First-principles data

crystal & symmetry & case & observed & functional & remark & result \\
\hline
BiF$_{3}$ & P6$_{3}$/mmc & under 10 GPa & BiF3 (phase not stated) at ambient pressure: refractive index 1.74 (at 589 nm) & DFT-HSE06 & - & optical absorption threshold at 10 per micron 7.073 eV; spectral reflectance at 589 nm 8.344 %; refractive index at a wavelength of 589 nm 1.812; extinction coefficient κ (λ = 589 nm) 0.000; extinction coefficient κ (λ = 193 nm) 0.000 \\
Ti3Pd2Ni2P4 & Pm & - & - & SCAN+rVV10 & - & density of states within about 0.4 eV of the Fermi energy 0.393 states/eV per atom \\
C11H20P2O3 & P1 & - & - & MS1 & - & calculated band-gap energy 3.66 eV \\
GaSeCl & Pmmn & - & - & rev-vdW-DF2 & - & volume 22.7 Å³ per atom \\
hexagonal TaB$_{2}$ & - & ε$_{biax}$ = +3% in the (10$\bar{1}$0) plane & unstrained TaB2 (P6/mmm): band gap 0 eV (metallic, no gap) & PBEsol+SOC & - & calculated band-gap energy 0.00 eV \\
SrVAlS$_{4}$ & P4/nbm & - & - & DFT-r2SCAN & - & total magnetic moment per atom 0.29 μB/atom \\
CClN & R3m & - & - & DFT (LDA) & - & elastic stiffness c13 1.93 GPa; elastic stiffness c33 107.1 GPa; elastic stiffness c44 3.10 GPa; ν$_{H}$ 0.297 \\
MgCo$_{2}$Pd$_{9}$ & I4/mmm & - & - & WC & - & calculated band-gap energy 0.00 eV \\
FeB-type TiSi & Pnma & shear strain of +1.2% between the [001] and [100] directions & unstrained TiSi (Pnma): band gap 0 eV (metallic, no gap) & DFT-PBEsol & - & calculated band-gap energy 0.00 eV \\
Ti$_{4}$Si$_{5}$Ge$_{3}$ & Cm & - & - & DFT-HSE06 & - & calculated band-gap energy 0.00 eV \\
kesterite copper zinc germanium sulfide & I$\bar{4}$ & - & band gap 2.11 eV (10 K, optical transmission) & DFT-HSE06 & - & calculated direct gap E$_{g}$,dir 1.954 eV; 50th-percentile optical transition energy 6.360 eV \\
Mn$_{2}$IrCo$_{2}$CuAl$_{2}$ & I222 & - & - & DFT-r2SCAN & - & total magnetic moment per atom 1.18 μB/atom \\
Ga$_{4}$Si$_{2}$TeSe & I$\bar{4}$ & - & - & HSE12 & - & calculated band-gap energy 1.52 eV \\
In$_{3}$CuAl$_{3}$Ge$_{2}$ & P$\bar{6}$2m & - & - & MACE-MPA-0 (machine-learned potential) & - & B$_{0}$ 57 GPa \\
PbZrO$_{3}$ & R$\bar{3}$ & - & PbZrO3 (orthorhombic perovskite, Pbam): bulk modulus 154 GPa & DFT-PBEsol & - & B$_{0}$ 42 GPa \\
La$_{5}$Si$_{2}$O$_{12}$ & C2/m & - & - & DFT-PBEsol & - & volume 14.1 Å³ per atom \\
CsLiZrF$_{6}$ & P312 & ε$_{biax}$ = +3% in the (0001) plane & - & DFT-HSE06 & - & strain component in the direction normal to (0001) -2.427 % \\
RbGaAsH & P6$_{3}$mc & - & - & DFT (LDA) & doubtful: it includes the strain energy of another functional's geometry & formation energy per atom -0.42 eV/atom \\
GaB3N4 & Imm2 & at 4 GPa & - & DFT (LDA) & - & effective mass of electrons 0.42 m₀ \\
CsRbBa$_{2}$P$_{2}$ & P$\bar{4}$m2 & - & - & PET-OMat-S (machine-learned potential) & - & elastic stiffness c11 30.32 GPa; elastic stiffness c12 26.14 GPa; elastic stiffness c13 13.36 GPa; elastic stiffness c33 42.59 GPa; elastic stiffness c44 0.25 GPa \\
C$_{6}$H$_{12}$Se$_{2}$ & P$\bar{1}$ & - & - & r2SCAN+D3(BJ) & - & ρ$_{calc}$ 1.943 g/cm3; average nearest-neighbour interatomic distance 1.186 Å; lattice parameter along the a axis 4.420 Å; b-axis length 9.613 Å; cell length c 10.87 Å; mean first-shell distance at the Se site 1.870 Å \\
In$_{2}$GaAl$_{2}$Sb$_{5}$ & I$\bar{4}$m2 & - & - & PET-OMAD-S (machine-learned potential) & - & arithmetic mean of the Voigt and Reuss shear moduli 23.58 GPa; aggregate Young's modulus Y (VRH) 60.47 GPa; elastic stiffness c11 82.32 GPa; elastic stiffness c12 20.49 GPa; elastic stiffness c13 36.28 GPa; elastic stiffness c33 65.90 GPa \\
ScPdSn & P$\bar{6}$2m & uniaxial ε_[0001] = +2%, ε$_{⊥}$ = 0 & - & DFT-r2SCAN & - & density of states within about 0.2 eV of the Fermi energy 0.330 states/eV per atom; E$_{strain}$ 2.943 meV/atom; uniaxial normal stress (compression negative) 2.371 GPa \\
MnNiGe & P6$_{3}$/mmc & - & - & PBEsol+SOC & - & total magnetic moment per atom 0.88 μB/atom \\